Computed values

Formula  Symmetry  experimental value  Functional  Remark  Result
RbCu(SO4)2  P321, No. 150  -  r2SCAN  the magnetic order is undecided  maximum local moment m_max 0.97 μ_B; saturation magnetisation μ_0M_s 0.14 T; E(lowest non-FM order) − E(FM) 0.0 meV per magnetic atom
LiCr2F6  R3, No. 146  -  PBE  -  maximum local moment m_max 2.86 μ_B; saturation magnetisation μ_0M_s 0.75 T; unsigned degree of spin polarisation at EF 100 %; E(lowest non-FM order) − E(FM) 24 meV per magnetic atom
MnFeP  P63mc  MnFeP (Pnma): ordered moment 2.6 μB (for Mn)  r2SCAN  -  maximum local moment m_max 3.25 μ_B; saturation magnetisation μ_0M_s 0.00 T; unsigned degree of spin polarisation at EF 0.0 %; E(lowest non-FM order) − E(FM) -70 meV per magnetic atom
Rb3Co3F14  P-1  -  r²SCAN+U  the magnetic order is undecided  maximum local moment m_max 3.04 μ_B; saturation magnetisation μ_0M_s 0.23 T; E(lowest non-FM order) − E(FM) 0.0 meV per magnetic atom
Ba3CoFeO7  Cm  -  r²SCAN+U  -  maximum local moment m_max 2.68 μ_B; saturation magnetisation μ_0M_s 0.00 T; E(lowest non-FM order) − E(FM) -1 meV per magnetic atom
CsMnF4  P4/n  ordered moment 4 μB (for Mn, 2.2 K, neutron powder diffraction)  r²SCAN+U  the magnetic order is undecided  maximum local moment m_max 3.29 μ_B; saturation magnetisation μ_0M_s 0.46 T
CoRhO4  Fdd2, No. 43  -  r2SCAN  -  maximum local moment m_max 0.49 μ_B; saturation magnetisation μ_0M_s 0.40 T; unsigned degree of spin polarisation at EF 9 %; E(lowest non-FM order) − E(FM) 5 meV per magnetic atom
CaMnFe2O6  Amm2, No. 38  -  r²SCAN+U  the magnetic order is undecided  maximum local moment m_max 3.98 μ_B; saturation magnetisation μ_0M_s 0.00 T; E(lowest non-FM order) − E(FM) -20.4 meV per magnetic atom
Na2LiFeF6  Fm-3m, No. 225  -  r²SCAN+U  -  maximum local moment m_max 4.07 μ_B; saturation magnetisation μ_0M_s 0.00 T; E(lowest non-FM order) − E(FM) -2 meV per magnetic atom
K3Cr4F12  R-3m, No. 166  -  r²SCAN+U+rVV10  -  maximum local moment m_max 3.14 μ_B; saturation magnetisation μ_0M_s 0.57 T; E(lowest non-FM order) − E(FM) 3 meV per magnetic atom
KCr(SeO4)2  C2/m  -  r2SCAN  -  maximum local moment m_max 2.39 μ_B; saturation magnetisation μ_0M_s 0.00 T; E(lowest non-FM order) − E(FM) -6 meV per magnetic atom
Sr3Mn2Sb2Te2  R-3m  -  r2SCAN  -  maximum local moment m_max 4.29 μ_B; saturation magnetisation μ_0M_s 0.00 T; E(lowest non-FM order) − E(FM) -198 meV per magnetic atom